Calculated properties

A neutral Ga vacancy in Ti2GaAl (space group Cmmm) (under +0.75% of biaxial strain in the (100) plane ({100} on the underlying tetragonal axes), 32-atom cell, from the pure elements) was studied in GGA-PBEsol, where its formation energy equals 2.86 eV. tantalum monophosphide (space group P-6m2, #187) was studied in DFT-LDA, where its theoretical band gap equals 0.00 eV. Experiment gives TaP (I41md) a band gap of 0 eV (metallic, no gap). The (100) surface of TiNiSi2 (space group Pmn21) (5.7 Å film) was studied in DFT-LDA, where its density of states within about 0.2 eV of the Fermi level equals 0.708 states/eV per atom. Within SevenNet-l3i5 (machine-learned potential), CdCl4Li2 (space group Fd-3m, #227) is found to have a formation energy of -1.52 eV per atom. The (100) face of HfMgO5Ti (space group C2/m, #12) (10.0 Å film) was studied in GGA-PBE, where its ionization potential equals 7.37 eV. A film, in (10-10) orientation, of manganese monoantimonide (about 10 Å thick, with Bi for the outermost Sb) was studied in GGA-PBEsol, where its density of states within about 0.2 eV of the Fermi level equals 0.676 states/eV per atom, its spin polarisation near the Fermi level equals 4.06 % and its largest spin moment on one atom equals 3.128 μB. Within HSE06@PBE, the (101) surface of rutile GeO2 (space group P42/mnm) (7.3 Å film) is found to have an electron affinity of 4.84 eV. A 2D sheet of ordered MoS0.5Se1.5 (space group C2/m, #12) (2 layers) was studied in PBE0@PBE, where its ionization potential equals 5.39 eV. Within PBE+D3(BJ), a film, in (001) orientation, of gold dioxide (about 7 Å thick) is found to have a work function of 6.40 eV. Within GGA-PBEsol, the (110) face of CuW (space group P4/mmm, #123) (14.9 Å film) (remark: doubtful: it includes the strain energy of another functional's geometry) is found to have a surface energy of 2.89 J/m². Within GGA-PBEsol, neutral antisite molybdenum on the tungsten sublattice in ordered W0.5Mo0.5N (space group P6_3/mmc, #194) (32-atom cell, from the pure elements) is found to have a formation energy of -0.60 eV. The (11-20) surface of beta-NaS (space group P63/mmc) (6.7 Å film) was studied in HSE, where its theoretical band gap equals 2.44 eV. The neutral gallium self-interstitial in ordered In0.25Ga0.75As0.5Sb0.5 (space group Pm, #6) (32-atom cell, from the pure elements) was studied in GGA-PBE, where its formation energy equals 1.18 eV. A sheet of Sc2BiSbSe4Te2 (space group Cm) (1 layer) was studied in PBE+D3(BJ), where its mean distance to the nearest neighbour equals 2.800 Å, its height between the outermost atoms equals 6.743 Å, its lattice constant a equals 4.024 Å and its lattice constant b equals 6.968 Å. Within GGA-PBE, the (110) surface of NiSi2 (space group Fm-3m) (9.6 Å film) is found to have a surface energy of 1.14 J/m². Within HSE06@PBE, a 2D sheet of MoS3Se3W2 (space group Cm, #8) (2 layers) (remark: doubtful) is found to have an ionization potential of 5.07 eV. The (11-20) face of BeSSe2Zn2 (space group P3m1, #156) (3.8 Å film) was studied in HSE, where its theoretical band gap equals 4.18 eV. Within GGA-PBEsol, an arsenic-on-phosphorus substitution in chalcopyrite-type ZGP (1 in 16) is found to have a substitution energy of 0.22 eV. A lanthanum-on-yttrium substitution in CsCl-type MgY (1 in 16) was studied in GGA-PBE, where its density of states within about 0.4 eV of the Fermi level equals 1.046 states/eV per atom. ordered Ga0.25Al0.75N (space group P-43m, #215) was studied in PBE+D3(BJ), where its theoretical band gap equals 3.44 eV. In the lab, Ga0.25Al0.75N (alloy, P63mc) shows a band gap of 5.2 eV (film, doped, 295 K, photoluminescence). CdZn5TeS2Se3 (space group Cm) was studied in Stillinger-Weber (force field), where its shear modulus (Hill average) equals 35.01 GPa, its Young's modulus (Hill average) equals 91.51 GPa, its highest zone-centre vibration of the computed cell equals 425.0 cm⁻¹, its energy of mixing from CdZn5S3Se3 and CdZn5Te3Se3 in the Cm structure equals 12.57 meV/atom, its Poisson's ratio (Hill average) equals 0.307 and its longitudinal speed of sound in a polycrystal equals 4.966 km/s. Within GGA-PBE, Ti3Pt2NiGe3 (space group I-4m2) (remark: doubtful) is found to have a mean electronic relative permittivity of 20.99 and a long-wavelength refractive index (mean over directions) of 4.582. Within GGA-PBE, a vanadium-on-tantalum substitution (site 1 of 3) in C2SiTa (space group P3m1, #156) (11.1% V) is found to have a density of states within about 0.4 eV of the Fermi level of 0.302 states/eV per atom. Within DFT-LDA, a neutral Si-on-C antisite in Si4GeC3 (space group P-43m) (64-atom cell) is found to have a density of states within about 0.4 eV of the Fermi level of 0.104 states/eV per atom.